DFT results

When YVO3 (space group Pnma) is calculated with r2SCAN+U (remark: without LO-TO splitting), the top zone-centre optical mode is 663 1/cm.
We ran PBEsol+U on Ag3RhF7 (space group Cm) (remark: without LO-TO splitting) and found that its top zone-centre optical mode is 561 1/cm.
We ran r2SCAN+rVV10 on KHg2O2I (space group P6_222) (remark: without LO-TO splitting) and found that its top zone-centre optical mode is 644 1/cm.
We ran r2SCAN+rVV10 on BiAuS2 (space group R-3m) (remark: without LO-TO splitting) and found that its top zone-centre optical mode is 398 1/cm.
We ran r2SCAN meta-GGA on ordered inverse spinel Mg2TiO4 (remark: without LO-TO splitting) and found that its top zone-centre optical mode is 729 1/cm. When Mg2TiO4 (alloy, Fd-3m) is measured, the highest zone-centre phonon is 728 cm⁻¹ (Raman spectroscopy).
When TiFeRuGe (space group F-43m) is calculated with r2SCAN meta-GGA (remark: without LO-TO splitting), the top zone-centre optical mode is 273 1/cm.
When La3NbO7 (space group Pnma) is calculated with r2SCAN meta-GGA (remark: without LO-TO splitting), the top zone-centre optical mode is 821 1/cm.
When Ag(BF4)2 (space group C2/m) is calculated with r2SCAN+rVV10 (remark: without LO-TO splitting), the top zone-centre optical mode is 1186 1/cm.
When CdBr2 (space group P63mc) is calculated with r2SCAN+rVV10 (remark: without LO-TO splitting), the top zone-centre optical mode is 185 1/cm.
When Sr5Au2O8 (space group I4/mmm) is calculated with r2SCAN meta-GGA (remark: without LO-TO splitting), the top zone-centre optical mode is 596 1/cm.
We ran r2SCAN+U on ZnInMoO4 (space group Imma) (remark: without LO-TO splitting) and found that its top zone-centre optical mode is 610 1/cm.
We ran r2SCAN+U on MgInTiS4 (space group Imma) (remark: without LO-TO splitting) and found that its top zone-centre optical mode is 367 1/cm.
When Gd2MoO3(SeO3)3 (space group P-1) is calculated with r2SCAN meta-GGA (remark: without LO-TO splitting), the top zone-centre optical mode is 937 1/cm.
When hexagonal TmH3 (space group P-3c1) is calculated with r2SCAN meta-GGA (remark: has imaginary modes; without LO-TO splitting), the top zone-centre optical mode is 1445 1/cm.
We ran r2SCAN+U on AlCrMoO6 (space group P4_2nm) (remark: without LO-TO splitting) and found that its top zone-centre optical mode is 843 1/cm.
When CaSbF5 (space group Cc) is calculated with r2SCAN meta-GGA (remark: without LO-TO splitting), the top zone-centre optical mode is 540 1/cm.
We ran r2SCAN meta-GGA on LaAgF4 (space group P4/mmm) (remark: has imaginary modes; without LO-TO splitting) and found that its top zone-centre optical mode is 375 1/cm.
We ran r2SCAN meta-GGA on Mn2SnS4 (space group Cmmm) (remark: without LO-TO splitting) and found that its top zone-centre optical mode is 307 1/cm.
When SrMgSbF (space group P4/nmm) is calculated with r2SCAN meta-GGA (remark: without LO-TO splitting), the top zone-centre optical mode is 304 1/cm.
When La2WO6 (space group P2_12_12_1) is calculated with r2SCAN meta-GGA (remark: without LO-TO splitting), the top zone-centre optical mode is 817 1/cm.
We ran r2SCAN+rVV10 on SrAt2 (space group P-3m1) (remark: without LO-TO splitting) and found that its top zone-centre optical mode is 132 1/cm.
When Ca3Hf2ZrN6 (space group C2/m) is calculated with r2SCAN meta-GGA (remark: without LO-TO splitting), the top zone-centre optical mode is 627 1/cm.
We ran r2SCAN meta-GGA on BaAgGaF6 (space group P312) (remark: has imaginary modes; without LO-TO splitting) and found that its top zone-centre optical mode is 529 1/cm.
We ran r2SCAN+rVV10 on NbOCl3 (space group P42/mnm) (remark: has imaginary modes; without LO-TO splitting) and found that its top zone-centre optical mode is 425 1/cm.
We ran r2SCAN meta-GGA on VO(PO4) (space group C2/c) (remark: has imaginary modes; without LO-TO splitting) and found that its top zone-centre optical mode is 1110 1/cm.
We ran r2SCAN meta-GGA on BaAg2RuF8 (space group P2/m) (remark: without LO-TO splitting) and found that its top zone-centre optical mode is 571 1/cm.
We ran r2SCAN+rVV10 on Rb2Mn3Se4 (space group Ibam) (remark: without LO-TO splitting) and found that its top zone-centre optical mode is 254 1/cm.
When NdAg2Ge2 (space group I4/mmm) is calculated with r2SCAN meta-GGA (remark: without LO-TO splitting), the top zone-centre optical mode is 262 1/cm.
When KAsO3 (space group P-1) is calculated with r2SCAN meta-GGA (remark: without LO-TO splitting), the top zone-centre optical mode is 961 1/cm.
We ran r2SCAN meta-GGA on CuCrSe2 (space group R3m) (remark: without LO-TO splitting) and found that its top zone-centre optical mode is 288 1/cm.
When Mg6CdZnO8 (space group P4/mmm) is calculated with r2SCAN meta-GGA (remark: without LO-TO splitting), the top zone-centre optical mode is 629 1/cm.
We ran r2SCAN meta-GGA on NiCN2 (space group P6_3/mmc) (remark: without LO-TO splitting) and found that its top zone-centre optical mode is 2141 1/cm. As measured, NiCN2 (P63/mmc) has a highest zone-centre phonon of 2040 cm⁻¹ (powder, infrared absorption in KBr).